Relaxed structures from a DFT study of interstitial Au in Dy2O3 (Ia-3)

They can include metastable forms and reference structures, such as a clean host or a free molecule. Learned potentials proposed many of the starting structures, and made any amorphous part.

A periodic cell (AuDy32O48, charge +3), relaxed in DD-RSH-CAM with forces of up to 0.13 eV/Å left:
81
Lattice="0 0 -10.5989 0 10.5989 0 10.5989 0 0" pbc="T T T"
Dy 2.668 3.004 -10.591
Dy 5.303 10.59 -10.596
O 9.208 9.337 -9.659
O 3.816 1.38 -9.557
O 1.484 6.682 -9.56
O 6.796 3.966 -9.538
O 9.559 1.576 -9.266
O 1.049 3.803 -9.218
O 4.246 9.057 -9.225
O 1.443 9.63 -9.168
O 6.67 1.079 -9.1
O 3.949 4.309 -9.097
O 6.589 7 -9.083
O 9.129 6.619 -8.885
Dy 5.267 2.653 -8.298
Dy 0.235 8.036 -8.326
Dy 8.332 0.176 -8.069
Dy 3.013 0.024 -7.958
Dy 2.286 5.274 -7.939
Au 7.949 7.948 -7.948
Dy 7.566 5.121 -7.827
Dy 0.032 2.643 -7.599
Dy 5.064 7.86 -7.571
O 6.769 9.278 -7.012
O 1.35 0.988 -6.8
O 9.228 4.218 -6.798
O 9.309 8.896 -6.814
O 4.249 1.494 -6.678
O 3.855 6.265 -6.729
O 1.053 6.838 -6.672
O 6.337 3.721 -6.631
O 9.101 1.332 -6.358
O 1.482 3.917 -6.34
O 3.815 9.214 -6.337
O 6.689 6.559 -6.237
Dy -0.001 0.016 -5.257
Dy 5.261 0.033 -5.278
Dy 2.63 2.292 -5.306
Dy 10.593 5.306 -5.301
Dy 7.958 2.95 -5.25
Dy 5.235 5.212 -5.238
Dy 2.632 7.59 -5.242
Dy 7.864 8.17 -5.1
O 6.778 1.35 -4.271
O 1.468 9.22 -4.275
O 3.739 3.87 -4.18
O 9.095 6.64 -4.199
O 1.005 1.465 -3.959
O 9.559 3.808 -3.93
O 4.25 6.768 -3.901
O 6.295 9.123 -3.941
O 3.932 1.003 -3.849
O 6.659 4.204 -3.76
O 1.367 6.332 -3.798
O 9.2 9.507 -3.833
Dy 5.279 2.623 -2.971
Dy 0.025 7.94 -2.989
Dy 7.617 0.041 -2.662
Dy 2.315 10.591 -2.673
Dy 2.984 5.304 -2.626
Dy 8.28 5.255 -2.636
Dy 0.019 2.674 -2.326
Dy 5.273 7.956 -2.31
O 9.238 1.093 -1.538
O 6.697 6.389 -1.465
O 3.931 9.564 -1.5
O 6.338 1.489 -1.368
O 1.367 4.294 -1.45
O 9.603 6.772 -1.357
O 1.049 9.128 -1.398
O 4.293 3.831 -1.339
O 1.56 1.426 -1.118
O 6.802 9.256 -1.099
O 9.119 3.948 -1.027
O 3.83 6.676 -1.023
Dy 8.034 7.726 -0.199
Dy 0.063 0.085 -0.059
Dy 2.667 8.307 -0.056
Dy 7.939 2.348 -0.049
Dy 0.038 5.264 -0.02
Dy 5.299 5.281 -0.042

A periodic cell (AuDy32O48, charge +2, net moment 1 μB), relaxed in DD-RSH-CAM with forces of up to 0.12 eV/Å left:
81
Lattice="0 0 -10.5989 0 10.5989 0 10.5989 0 0" pbc="T T T"
Dy 0.012 5.281 -10.595
Dy 5.304 10.589 -10.593
O 3.809 1.376 -9.559
O 6.789 3.934 -9.55
O 1.506 6.678 -9.559
O 9.178 9.304 -9.636
O 9.56 1.555 -9.249
O 1.05 3.804 -9.219
O 6.466 6.874 -9.163
O 4.246 9.075 -9.221
O 6.67 1.069 -9.099
O 3.942 4.289 -9.1
O 1.422 9.605 -9.148
O 9.186 6.484 -9.012
Dy 5.268 2.646 -8.3
Dy 0.183 8.003 -8.323
Dy 3.001 0.021 -7.956
Dy 8.322 0.156 -8.016
Dy 7.575 5.141 -7.881
Dy 2.297 5.276 -7.941
Au 7.949 7.948 -7.949
Dy 0.03 2.651 -7.597
Dy 5.115 7.893 -7.574
O 6.711 9.412 -6.884
O 1.357 1.008 -6.797
O 9.227 4.228 -6.798
O 4.248 1.493 -6.677
O 3.876 6.291 -6.749
O 1.052 6.821 -6.676
O 9.431 9.022 -6.734
O 6.338 3.742 -6.648
O 9.109 1.363 -6.347
O 1.49 3.921 -6.338
O 6.719 6.592 -6.261
O 3.792 9.218 -6.338
Dy 5.287 0.016 -5.302
Dy 2.636 2.293 -5.298
Dy 7.954 2.966 -5.263
Dy 5.254 5.237 -5.256
Dy 10.593 5.306 -5.304
Dy 2.632 7.591 -5.257
Dy 10.592 10.592 -5.282
Dy 7.897 8.227 -5.128
O 6.786 1.356 -4.266
O 1.476 9.219 -4.265
O 3.759 3.887 -4.203
O 9.1 6.653 -4.218
O 1.016 1.47 -3.951
O 9.559 3.807 -3.931
O 4.249 6.776 -3.91
O 6.31 9.125 -3.924
O 3.933 1.01 -3.839
O 6.661 4.214 -3.775
O 1.368 6.333 -3.801
O 9.21 9.525 -3.801
Dy 5.278 2.628 -2.977
Dy 0.023 7.94 -2.985
Dy 2.314 10.598 -2.668
Dy 7.61 0.034 -2.648
Dy 2.985 5.298 -2.63
Dy 8.287 5.263 -2.65
Dy 0.02 2.669 -2.321
Dy 5.276 7.956 -2.313
O 9.236 1.083 -1.523
O 1.365 4.287 -1.459
O 6.687 6.371 -1.498
O 3.931 9.563 -1.497
O 6.338 1.491 -1.367
O 9.587 6.771 -1.375
O 1.05 9.12 -1.388
O 4.283 3.828 -1.347
O 1.54 1.41 -1.095
O 6.798 9.243 -1.08
O 9.111 3.941 -1.032
O 3.822 6.677 -1.033
Dy 8.001 7.668 -0.17
Dy 0.044 0.06 -0.042
Dy 7.943 2.331 -0.036
Dy 2.663 3.004 0
Dy 5.305 5.304 -0.016
Dy 2.666 8.305 -0.041

A periodic cell (AuDy32O48, charge +1), relaxed in DD-RSH-CAM:
81
Lattice="0 0 -10.5989 0 10.5989 0 10.5989 0 0" pbc="T T T"
Dy 7.94 2.279 -10.577
Dy 2.648 2.969 -10.588
Dy 0.004 5.297 -10.584
Dy 5.278 5.296 -10.593
Dy 7.956 7.616 -10.581
Dy 2.622 8.284 -10.568
Dy 5.282 10.591 -10.583
Dy 10.59 10.553 -10.546
O 6.76 3.9 -9.585
O 3.792 1.361 -9.538
O 1.477 6.666 -9.505
O 9.11 9.186 -9.492
O 9.554 1.473 -9.21
O 1.055 3.79 -9.239
O 6.315 6.799 -9.228
O 4.23 9.101 -9.221
O 6.669 1.035 -9.095
O 3.937 4.237 -9.1
O 9.197 6.317 -9.095
O 1.343 9.494 -9.04
Dy 5.287 2.624 -8.283
Dy 10.569 7.874 -8.183
Dy 7.508 5.289 -8.067
Dy 2.343 5.294 -7.97
Dy 2.972 10.578 -7.952
Dy 8.293 -0.001 -7.943
Dy 0.027 2.611 -7.642
Dy 5.273 7.97 -7.602
O 9.234 4.232 -6.888
O 1.371 1.018 -6.788
O 3.923 6.359 -6.78
O 6.632 9.61 -6.793
O 4.267 1.467 -6.674
O 6.35 3.808 -6.67
O 9.545 9.123 -6.628
O 1.079 6.647 -6.534
O 1.648 3.795 -6.446
O 9.107 1.389 -6.344
O 6.73 6.736 -6.337
O 3.784 9.233 -6.328
Au 8.831 5.787 -5.661
Dy 0.001 0.026 -5.278
Dy 5.274 0.016 -5.28
Dy 2.706 2.213 -5.295
Dy 7.942 2.96 -5.281
Dy 5.276 5.301 -5.29
Dy 2.666 7.642 -5.258
Dy 7.865 8.479 -5.271
Dy 0.597 4.957 -5.023
O 3.703 3.953 -4.251
O 6.786 1.388 -4.246
O 1.478 9.242 -4.226
O 8.816 6.89 -4.005
O 1.059 1.529 -3.907
O 9.612 3.775 -3.893
O 4.262 6.799 -3.899
O 6.287 9.172 -3.88
O 3.931 1.039 -3.767
O 6.653 4.241 -3.782
O 9.207 9.642 -3.787
O 1.405 6.407 -3.666
Dy 5.283 2.653 -2.968
Dy 10.56 8.002 -2.953
Dy 7.582 0.03 -2.607
Dy 3.036 5.321 -2.561
Dy 8.251 5.259 -2.558
Dy 2.303 10.593 -2.612
Dy 5.305 7.959 -2.277
Dy 10.594 2.599 -2.236
O 1.372 4.242 -1.509
O 6.662 6.332 -1.459
O 3.91 9.543 -1.472
O 9.213 1.013 -1.44
O 6.322 1.51 -1.358
O 4.251 3.804 -1.357
O 9.554 6.784 -1.342
O 1.024 9.098 -1.348
O 1.488 1.34 -1
O 9.105 3.901 -0.996
O 3.809 6.685 -0.994
O 6.796 9.231 -1.02

A periodic cell (AuDy32O48, net moment 1 μB), relaxed in DD-RSH-CAM with forces of up to 0.20 eV/Å left:
81
Lattice="0 0 -10.5989 0 10.5989 0 10.5989 0 0" pbc="T T T"
Dy 0.061 0.061 -10.544
O 3.924 1.377 -9.754
O 6.786 3.918 -9.58
O 1.486 6.68 -9.579
O 9.125 9.249 -9.568
O 6.352 6.797 -9.252
O 9.505 1.507 -9.194
O 0.853 3.924 -9.229
O 3.91 4.323 -9.197
O 4.281 9.038 -9.247
O 6.679 1.026 -9.118
O 9.207 6.36 -9.122
O 1.411 9.506 -9.098
Dy 5.296 2.631 -8.352
Au 2.264 2.263 -8.341
Dy 10.586 7.946 -8.303
Dy 2.253 5.296 -7.974
Dy 7.583 5.301 -7.986
Dy 8.264 10.568 -7.955
Dy 3.066 10.378 -7.911
Dy 5.314 7.882 -7.608
Dy 10.378 2.692 -7.538
O 9.138 4.306 -6.756
O 3.894 6.309 -6.815
O 6.66 9.508 -6.812
O 1.375 0.853 -6.68
O 4.322 1.407 -6.695
O 6.309 3.79 -6.711
O 1.024 6.786 -6.686
O 9.531 9.081 -6.673
O 6.783 6.641 -6.356
O 9.037 1.357 -6.323
O 1.407 3.91 -6.283
O 3.848 9.139 -6.298
Dy 2.63 2.253 -5.308
Dy 7.882 2.996 -5.291
Dy 5.266 5.266 -5.339
Dy 10.569 5.308 -5.285
Dy 2.619 7.583 -5.303
Dy 7.943 8.26 -5.305
Dy 5.319 10.569 -5.296
Dy 10.562 10.571 -5.27
O 6.796 1.352 -4.252
O 3.79 3.894 -4.295
O 9.084 6.67 -4.239
O 1.483 9.207 -4.244
O 4.249 6.783 -3.964
O 1.026 1.486 -3.925
O 9.507 3.793 -3.945
O 6.365 9.084 -3.935
O 3.918 1.025 -3.818
O 6.64 4.249 -3.821
O 1.352 6.353 -3.808
O 9.211 9.514 -3.789
Dy 5.301 2.619 -3.021
Dy 10.588 7.955 -2.972
Dy 2.996 5.314 -2.722
Dy 8.26 5.299 -2.661
Dy 2.302 10.586 -2.659
Dy 7.631 10.588 -2.65
Dy 10.567 2.65 -2.341
Dy 5.299 7.944 -2.344
O 1.356 4.281 -1.568
O 9.248 1.036 -1.479
O 4.305 3.849 -1.466
O 6.669 6.366 -1.52
O 3.931 9.531 -1.524
O 6.36 1.483 -1.398
O 9.514 6.816 -1.393
O 1.036 9.126 -1.356
O 1.506 1.411 -1.099
O 9.08 3.931 -1.073
O 3.792 6.66 -1.097
O 6.815 9.211 -1.09
Dy 2.692 3.067 -0.226
Dy 7.945 2.302 -0.018
Dy 5.308 5.32 -0.035
Dy 10.571 5.334 -0.043
Dy 7.955 7.632 -0.017
Dy 2.65 8.264 -0.037
Dy 5.334 10.562 -0.033

A periodic cell (AuDy32O48, charge -1), relaxed in DD-RSH-CAM with forces of up to 0.12 eV/Å left:
81
Lattice="0 0 -10.5989 0 10.5989 0 10.5989 0 0" pbc="T T T"
Dy 7.96 2.29 -10.581
Dy 5.634 10.347 -10.56
Dy 0.036 10.536 -10.585
Dy 5.162 5.405 -10.442
Dy 2.814 8.124 -10.437
Au 3.162 0.788 -10.169
O 1.3 6.663 -9.667
O 9.104 9.197 -9.564
O 6.755 3.885 -9.525
O 9.578 1.462 -9.223
O 0.987 3.851 -9.243
O 6.536 6.777 -9.199
O 6.712 1.01 -9.078
O 3.87 3.95 -9.099
O 9.221 6.265 -9.093
O 3.878 6.664 -9.14
O 4.389 9.254 -9.1
O 1.399 9.46 -9.021
Dy 5.317 2.57 -8.266
Dy 10.579 7.877 -8.303
Dy 2.412 5.387 -8.067
Dy 7.63 5.222 -7.952
Dy 8.326 10.543 -7.913
Dy 5.201 7.714 -7.675
Dy 2.949 10.362 -7.67
Dy 0.067 2.616 -7.614
O 9.247 4.176 -6.808
O 6.707 9.492 -6.806
O 1.374 0.977 -6.737
O 4.241 1.363 -6.693
O 6.35 3.685 -6.673
O 1.073 6.769 -6.703
O 9.574 9.055 -6.66
O 3.897 6.147 -6.579
O 9.139 1.321 -6.328
O 1.526 3.869 -6.337
O 6.801 6.56 -6.338
O 3.872 9.06 -6.224
Dy 2.671 2.264 -5.29
Dy 7.969 2.919 -5.302
Dy 0.025 5.244 -5.342
Dy 5.334 5.193 -5.262
Dy 2.667 7.484 -5.255
Dy 7.952 8.206 -5.339
Dy 0.012 10.541 -5.264
Dy 5.371 10.511 -5.301
O 9.118 6.612 -4.269
O 6.825 1.308 -4.244
O 3.847 3.822 -4.228
O 1.538 9.18 -4.238
O 9.552 3.762 -3.966
O 1.075 1.436 -3.918
O 4.311 6.71 -3.928
O 6.394 9.035 -3.946
O 3.968 0.97 -3.799
O 6.691 4.132 -3.767
O 1.367 6.291 -3.825
O 9.26 9.476 -3.807
Dy 0.037 7.896 -2.969
Dy 5.304 2.569 -2.909
Dy 3.013 5.262 -2.71
Dy 8.263 5.254 -2.668
Dy 7.673 10.541 -2.687
Dy 2.365 10.521 -2.62
Dy 10.557 2.601 -2.357
Dy 5.329 7.861 -2.345
O 1.282 4.289 -1.6
O 9.245 0.984 -1.482
O 6.655 6.283 -1.46
O 4.236 3.838 -1.376
O 9.539 6.738 -1.416
O 1.084 9.076 -1.354
O 4.046 9.487 -1.433
O 6.407 1.388 -1.34
O 3.774 6.65 -1.221
O 1.443 1.411 -1.121
O 9.053 3.867 -1.092
O 6.939 9.106 -1.139
Dy 2.518 3.236 -0.118
Dy 10.517 5.276 -0.017
Dy 8.003 7.52 -0.014

A periodic cell (AuDy32O48, charge -2, net moment 1 μB), relaxed in DD-RSH-CAM with forces of up to 0.19 eV/Å left:
81
Lattice="0 0 -10.5989 0 10.5989 0 10.5989 0 0" pbc="T T T"
Dy 7.964 2.281 -10.581
Dy 0.119 10.59 -10.519
Dy 5.161 5.409 -10.445
Dy 2.815 8.134 -10.442
Au 3.183 0.891 -10.102
O 1.296 6.657 -9.679
O 9.12 9.204 -9.555
O 6.746 3.878 -9.531
O 9.555 1.471 -9.207
O 0.963 3.898 -9.24
O 6.538 6.785 -9.198
O 6.7 0.996 -9.092
O 3.866 3.979 -9.106
O 9.204 6.257 -9.108
O 3.877 6.679 -9.139
O 4.378 9.274 -9.111
O 1.392 9.372 -8.97
Dy 5.284 2.549 -8.292
Dy 10.56 7.857 -8.293
Dy 2.407 5.396 -8.074
Dy 7.624 5.207 -7.962
Dy 8.321 10.542 -7.919
Dy 5.198 7.732 -7.681
Dy 2.89 10.353 -7.674
Dy 0.109 2.596 -7.636
O 9.255 4.171 -6.821
O 6.713 9.484 -6.809
O 1.366 0.957 -6.688
O 4.242 1.357 -6.688
O 6.342 3.672 -6.688
O 1.067 6.759 -6.695
O 9.57 9.052 -6.652
O 3.894 6.155 -6.584
O 9.144 1.315 -6.326
O 1.535 3.864 -6.334
O 6.801 6.55 -6.341
O 3.885 9.054 -6.22
Dy 2.677 2.251 -5.284
Dy 7.965 2.912 -5.315
Dy 0.026 5.232 -5.341
Dy 5.325 5.176 -5.277
Dy 2.666 7.494 -5.254
Dy 7.953 8.197 -5.338
Dy 5.371 10.511 -5.309
Dy 0.011 10.539 -5.243
O 9.122 6.607 -4.269
O 6.833 1.303 -4.25
O 3.845 3.815 -4.228
O 1.55 9.187 -4.214
O 9.541 3.756 -3.973
O 6.403 9.029 -3.957
O 1.075 1.441 -3.915
O 4.309 6.698 -3.941
O 3.976 0.965 -3.808
O 6.683 4.13 -3.771
O 1.363 6.3 -3.825
O 9.264 9.459 -3.8
Dy 0.051 7.911 -2.951
Dy 5.289 2.557 -2.879
Dy 3.012 5.263 -2.715
Dy 8.257 5.252 -2.673
Dy 7.69 10.541 -2.681
Dy 2.4 10.549 -2.569
Dy 10.552 2.59 -2.357
Dy 5.341 7.844 -2.362
O 1.268 4.298 -1.616
O 9.266 0.972 -1.464
O 6.664 6.276 -1.452
O 4.053 9.403 -1.476
O 6.466 1.393 -1.368
O 4.247 3.882 -1.389
O 9.528 6.751 -1.42
O 1.096 9.092 -1.328
O 3.772 6.639 -1.221
O 6.933 9.106 -1.164
O 1.43 1.43 -1.148
O 9.045 3.867 -1.099
Dy 2.508 3.25 -0.121
Dy 10.506 5.283 -0.027
Dy 8 7.547 -0.015
Dy 5.589 10.37 -0.002

A periodic cell (AuDy32O48, charge -3, net moment 2 μB), relaxed in DD-RSH-CAM with forces of up to 0.12 eV/Å left:
81
Lattice="0 0 -10.5989 0 10.5989 0 10.5989 0 0" pbc="T T T"
Dy 7.966 2.27 -10.569
Dy 0.123 10.585 -10.505
Dy 5.159 5.404 -10.448
Dy 2.818 8.133 -10.443
Au 3.194 0.884 -10.082
O 1.294 6.653 -9.682
O 6.741 3.877 -9.521
O 9.127 9.188 -9.543
O 9.562 1.47 -9.2
O 0.965 3.893 -9.248
O 6.543 6.779 -9.198
O 6.69 0.991 -9.102
O 3.864 3.964 -9.115
O 9.206 6.243 -9.104
O 3.881 6.674 -9.145
O 4.379 9.281 -9.121
O 1.391 9.351 -8.961
Dy 5.292 2.548 -8.277
Dy 10.554 7.852 -8.28
Dy 2.412 5.391 -8.083
Dy 7.629 5.189 -7.945
Dy 8.316 10.534 -7.925
Dy 5.197 7.732 -7.689
Dy 2.846 10.348 -7.653
Dy 0.102 2.597 -7.637
O 9.266 4.174 -6.806
O 6.7 9.471 -6.822
O 1.34 0.968 -6.663
O 4.223 1.348 -6.702
O 6.356 3.653 -6.669
O 1.089 6.771 -6.702
O 3.902 6.147 -6.583
O 9.563 9.068 -6.639
O 9.126 1.331 -6.408
O 1.549 3.876 -6.35
O 6.802 6.546 -6.345
O 3.874 9.045 -6.238
Dy 2.683 2.259 -5.289
Dy 0.036 5.248 -5.345
Dy 5.344 5.165 -5.276
Dy 2.668 7.504 -5.252
Dy 7.958 8.196 -5.336
Dy 5.352 10.505 -5.321
Dy 10.529 0.032 -5.157
Dy 8.032 2.867 -5.234
O 6.719 1.322 -4.294
O 9.126 6.611 -4.281
O 3.85 3.825 -4.232
O 1.541 9.204 -4.202
O 9.591 3.859 -3.957
O 6.402 9.045 -3.97
O 1.162 1.465 -3.896
O 4.32 6.703 -3.944
O 3.97 0.956 -3.813
O 6.696 4.134 -3.753
O 1.376 6.311 -3.831
O 9.25 9.379 -3.787
Dy 5.281 2.553 -2.894
Dy 0.061 7.912 -2.948
Dy 7.735 0.02 -2.745
Dy 3.008 5.263 -2.714
Dy 8.275 5.262 -2.675
Dy 2.403 10.558 -2.566
Dy 10.47 2.511 -2.4
Dy 5.364 7.855 -2.369
O 1.258 4.299 -1.635
O 4.064 9.399 -1.482
O 9.248 0.914 -1.35
O 6.469 1.411 -1.385
O 4.238 3.884 -1.39
O 6.665 6.28 -1.448
O 9.533 6.748 -1.415
O 1.112 9.083 -1.316
O 3.779 6.644 -1.227
O 6.96 9.119 -1.18
O 1.401 1.427 -1.146
O 9.032 3.853 -1.1
Dy 2.484 3.24 -0.152
Dy 10.51 5.268 -0.041
Dy 8.003 7.55 -0.02
Dy 5.601 10.371 -0.037

A periodic cell (AuDy32O48, charge +3, net moment 2 μB), relaxed in DD-RSH-CAM with forces of up to 0.12 eV/Å left:
81
Lattice="0 0 -10.5989 0 10.5989 0 10.5989 0 0" pbc="T T T"
Dy 5.288 0.003 -10.591
Dy 2.645 2.997 -10.594
O 3.794 1.381 -9.554
O 6.756 3.927 -9.583
O 1.502 6.675 -9.533
O 9.007 9.204 -9.417
O 9.531 1.517 -9.219
O 1.044 3.806 -9.215
O 6.467 6.887 -9.19
O 4.21 9.092 -9.234
O 6.645 1.083 -9.081
O 3.923 4.287 -9.108
O 1.367 9.595 -9.123
O 9.19 6.479 -9.007
Dy 5.244 2.656 -8.29
Dy 0.196 7.969 -8.265
Dy 2.974 0.036 -7.954
Dy 7.615 5.098 -7.956
Dy 8.262 0.21 -7.926
Dy 2.305 5.271 -7.927
Au 7.939 7.953 -7.941
Dy 0.034 2.651 -7.592
Dy 5.083 7.937 -7.618
O 6.688 9.427 -6.875
O 1.355 1.02 -6.774
O 9.232 4.224 -6.801
O 3.912 6.311 -6.759
O 4.235 1.5 -6.668
O 6.347 3.79 -6.663
O 9.411 9.019 -6.692
O 1.068 6.814 -6.648
O 6.871 6.701 -6.465
O 9.121 1.38 -6.3
O 1.484 3.925 -6.328
O 3.777 9.23 -6.349
Dy 5.248 0.026 -5.277
Dy 2.634 2.31 -5.288
Dy 7.952 2.988 -5.259
Dy 5.275 5.262 -5.27
Dy 10.59 5.303 -5.292
Dy 0.012 0.018 -5.25
Dy 2.642 7.603 -5.247
Dy 7.923 8.276 -5.087
O 6.771 1.37 -4.276
O 3.809 3.93 -4.258
O 9.079 6.659 -4.211
O 1.487 9.226 -4.238
O 1.022 1.485 -3.919
O 9.552 3.809 -3.914
O 4.273 6.786 -3.926
O 6.297 9.135 -3.914
O 3.916 1.037 -3.811
O 6.665 4.25 -3.795
O 1.368 6.339 -3.796
O 9.216 9.543 -3.779
Dy 5.287 2.648 -2.985
Dy 0.024 7.94 -2.976
Dy 2.295 0.007 -2.637
Dy 7.59 0.05 -2.645
Dy 2.983 5.3 -2.647
Dy 8.287 5.257 -2.638
Dy 10.591 2.658 -2.298
Dy 5.254 7.966 -2.307
O 9.212 1.057 -1.488
O 1.362 4.27 -1.473
O 6.661 6.363 -1.504
O 3.911 9.566 -1.487
O 6.326 1.498 -1.369
O 4.257 3.823 -1.365
O 9.58 6.771 -1.369
O 1.006 9.12 -1.357
O 6.799 9.247 -1.072
O 1.47 1.377 -1.025
O 9.106 3.937 -1.007
O 3.792 6.679 -1.045
Dy 7.955 7.63 -0.197
Dy 0.004 0.044 -0.013
Dy 7.926 2.319 -0.024
Dy 0.03 5.281 -0.005
Dy 5.266 5.289 -0.033
Dy 2.637 8.303 -0.036

A periodic cell (AuDy32O48, charge -3), relaxed in DD-RSH-CAM with forces of up to 0.21 eV/Å left:
81
Lattice="0 0 -10.5989 0 10.5989 0 10.5989 0 0" pbc="T T T"
Dy 7.965 2.278 -10.578
Dy 0.162 0.024 -10.481
Dy 5.157 5.416 -10.447
Dy 2.818 8.143 -10.444
Au 3.198 0.935 -10.112
O 1.293 6.661 -9.688
O 6.739 3.876 -9.538
O 9.122 9.204 -9.543
O 9.538 1.475 -9.195
O 0.944 3.932 -9.233
O 6.54 6.789 -9.196
O 6.696 0.989 -9.098
O 3.863 4.005 -9.115
O 9.195 6.252 -9.116
O 3.874 6.689 -9.136
O 4.378 9.28 -9.117
O 1.386 9.333 -8.947
Dy 5.249 2.53 -8.319
Dy 10.549 7.848 -8.288
Dy 2.402 5.404 -8.08
Dy 7.618 5.195 -7.967
Dy 8.32 10.543 -7.918
Dy 0.148 2.578 -7.657
Dy 5.194 7.741 -7.682
Dy 2.851 10.36 -7.694
O 9.257 4.17 -6.828
O 6.72 9.475 -6.813
O 1.367 0.943 -6.655
O 4.253 1.357 -6.682
O 6.333 3.661 -6.7
O 1.062 6.753 -6.691
O 3.891 6.154 -6.585
O 9.574 9.05 -6.644
O 9.148 1.31 -6.318
O 1.542 3.861 -6.331
O 6.8 6.539 -6.338
O 3.899 9.05 -6.224
Dy 2.685 2.24 -5.282
Dy 7.955 2.907 -5.321
Dy 0.024 5.222 -5.343
Dy 5.316 5.155 -5.28
Dy 2.665 7.506 -5.256
Dy 7.957 8.189 -5.339
Dy 5.368 10.508 -5.319
Dy 0.02 10.538 -5.223
O 6.835 1.296 -4.254
O 9.124 6.602 -4.269
O 3.837 3.807 -4.221
O 1.561 9.191 -4.198
O 9.53 3.754 -3.978
O 4.306 6.689 -3.95
O 6.41 9.021 -3.968
O 1.079 1.451 -3.907
O 3.979 0.951 -3.827
O 6.673 4.125 -3.765
O 1.36 6.306 -3.828
O 9.272 9.446 -3.797
Dy 0.068 7.924 -2.938
Dy 5.256 2.53 -2.828
Dy 8.251 5.25 -2.677
Dy 3.011 5.266 -2.714
Dy 7.702 10.54 -2.683
Dy 2.436 10.59 -2.511
Dy 10.543 2.587 -2.356
Dy 5.35 7.833 -2.376
O 1.261 4.302 -1.626
O 9.272 0.97 -1.46
O 4.063 9.349 -1.496
O 6.518 1.392 -1.386
O 4.263 3.934 -1.399
O 6.669 6.272 -1.447
O 9.523 6.761 -1.422
O 1.111 9.103 -1.31
O 3.766 6.64 -1.22
O 6.938 9.1 -1.192
O 1.386 1.438 -1.149
O 9.039 3.873 -1.101
Dy 2.509 3.253 -0.123
Dy 10.505 5.287 -0.034
Dy 7.996 7.561 -0.016
Dy 5.57 10.383 -0.026

A periodic cell (AuDy32O48, charge +1), relaxed in DD-RSH-CAM:
81
Lattice="0 0 -10.5989 0 10.5989 0 10.5989 0 0" pbc="T T T"
Dy 5.315 0.017 -10.591
Dy 7.946 2.327 -10.578
Dy 2.687 2.996 -10.593
Dy 5.353 5.308 -10.553
O 1.513 6.692 -9.642
O 9.105 9.266 -9.61
O 3.827 1.389 -9.543
O 6.858 3.956 -9.494
O 9.571 1.516 -9.233
O 1.073 3.821 -9.242
O 6.406 6.788 -9.186
O 4.28 9.102 -9.231
O 1.42 9.611 -9.172
O 6.677 1.069 -9.101
O 3.951 4.275 -9.098
O 9.27 6.353 -9.123
Dy 0.028 8.034 -8.479
Dy 5.33 2.677 -8.284
Dy 8.296 0.026 -7.97
Dy 2.346 5.338 -8.002
Dy 3.022 10.594 -7.959
Dy 7.715 5.329 -7.874
Dy 0.041 2.634 -7.642
Dy 5.317 7.942 -7.616
O 1.294 7.082 -6.89
O 1.4 1.037 -6.799
O 3.957 6.345 -6.784
O 6.67 9.583 -6.799
O 4.306 1.49 -6.685
O 6.393 3.823 -6.666
O 9.562 9.168 -6.736
O 9.364 4.22 -6.647
O 9.118 1.377 -6.359
O 1.633 3.894 -6.407
O 6.803 6.701 -6.317
O 3.84 9.237 -6.332
Au 10.237 7.068 -5.787
Dy 0.009 0.023 -5.301
Dy 5.305 0.022 -5.296
Dy 2.739 2.263 -5.321
Dy 7.929 2.956 -5.294
Dy 5.314 5.296 -5.297
Dy 2.741 7.647 -5.259
Dy 7.831 8.391 -5.289
Dy 0.277 4.702 -4.957
O 6.798 1.362 -4.237
O 3.791 3.927 -4.242
O 9.01 6.664 -4.232
O 1.518 9.245 -4.241
O 1.048 1.596 -3.953
O 4.303 6.793 -3.901
O 6.314 9.139 -3.9
O 3.942 1.049 -3.804
O 9.453 3.651 -3.795
O 6.659 4.244 -3.79
O 1.407 6.286 -3.775
O 9.228 9.548 -3.808
Dy 5.31 2.652 -2.969
Dy 0.018 7.956 -2.96
Dy 2.331 0.016 -2.653
Dy 7.615 0.012 -2.624
Dy 3.063 5.304 -2.599
Dy 8.256 5.272 -2.611
Dy 5.321 7.958 -2.279
Dy 0.004 2.593 -2.213
O 9.224 1.032 -1.467
O 1.392 4.24 -1.529
O 6.688 6.345 -1.473
O 3.941 9.577 -1.51
O 6.36 1.508 -1.361
O 9.554 6.791 -1.389
O 1.054 9.113 -1.388
O 4.299 3.812 -1.34
O 1.532 1.368 -1.039
O 9.11 3.928 -1.018
O 3.86 6.685 -1.013
O 6.803 9.229 -1.035
Dy 0.019 0.026 -0.016
Dy 0.021 5.299 -0.026
Dy 7.955 7.605 0.001
Dy 2.692 8.317 -0.03
